First-principles data

- AlCuF4 (P-43m), at 2 GPa: PBEsol volume 13.2 Å³ per atom
- AgZnNbO4 (I-4), +0.75% biaxial strain in the (001) plane: SG4 volume 16.4 Å³ per atom
- Mg2BeS2Te (Cmc21): PET-OMat-S (machine-learned potential) volume 22.9 Å³ per atom
- FeMoO6Sr2 (P4/mmm): r2SCAN (remark: doubtful) volume 12.4 Å³ per atom [measured: FeMoO6Sr2 (I4/mmm): volume = 12.28 Å³/atom (diffraction)]
- Cs4SSeTe4Tl4 (P-1), -0.75% biaxial strain in the (001) plane: GAM volume 47.3 Å³ per atom
- V2TiZr2N5 (R3m), -1.5% uniaxial strain along [0001]: PBEsol volume 9.9 Å³ per atom
- Hf4GaSe8 (F-43m): SevenNet-0 (machine-learned potential) volume 25.4 Å³ per atom
- CuFePdPt (F-43m): r²SCAN+rVV10 volume 13.4 Å³ per atom
- AgCuO4Y2 (P-6m2): HSE06 volume 15.9 Å³ per atom
- 4Hb-Se2Ta, +1.2% biaxial strain in the (10-10) plane: rev-vdW-DF2 volume 22.1 Å³ per atom [measured: unstrained Se2Ta (P63/mmc): volume = 21.75 Å³/atom (diffraction)]
- W2VTe4Se2 (P3m1): r²SCAN+rVV10 volume 24.7 Å³ per atom
- Fe4Pd3Pt (C2/m): SevenNet-0 (machine-learned potential) volume 13.8 Å³ per atom
- Ge4Si3Sn3 (Imm2), +0.75% biaxial strain in the (001) plane: HSE06 volume 25.6 Å³ per atom
- AgCuGeHgSe4 (Ama2): CHGNet 0.3.0 (machine-learned potential) volume 25.8 Å³ per atom
- CoGeMn (I4mm): HSE06 (remark: doubtful: it relaxed to a cell whose proportions differ from the given one's by over 8%) volume 14.0 Å³ per atom
- CoCr2Se4 (C2/m): MACE-MPA-0 (machine-learned potential) volume 18.5 Å³ per atom
- ScRh4In3 (Pmmm): PBEsol volume 16.2 Å³ per atom
- Co6NiRh3Ru4 (Pm): SevenNet-l3i5 (machine-learned potential) volume 12.7 Å³ per atom
- Hf2La2O7 (C2/m): PBEsol volume 17.7 Å³ per atom
- Al2As3B4PSb2 (Cm), +1.5% uniaxial strain along [010]: r2SCAN volume 18.1 Å³ per atom
- C4Ge5Si (Imm2), at 6 GPa: PBEsol volume 13.1 Å³ per atom
- CHf4O (Imma): r2SCAN volume 15.7 Å³ per atom
- Al6LaMn (P4/mmm): PBEsol volume 19.0 Å³ per atom
- Ag4FeHf5 (P4/mmm): PBEsol volume 18.1 Å³ per atom